With DFT (PBE), we obtain for VCu2RbS4 [Ama2] a volume of 24 Å³ per atom. As measured, it has a volume of 22.71 Å³/atom (293 K, diffraction). Calculations on β-cadmium tellurite with vdW-DF3-opt2 yield a volume of 15 Å³ per atom. In experiments on it, the volume is 14.95 Å³/atom (293 K, diffraction).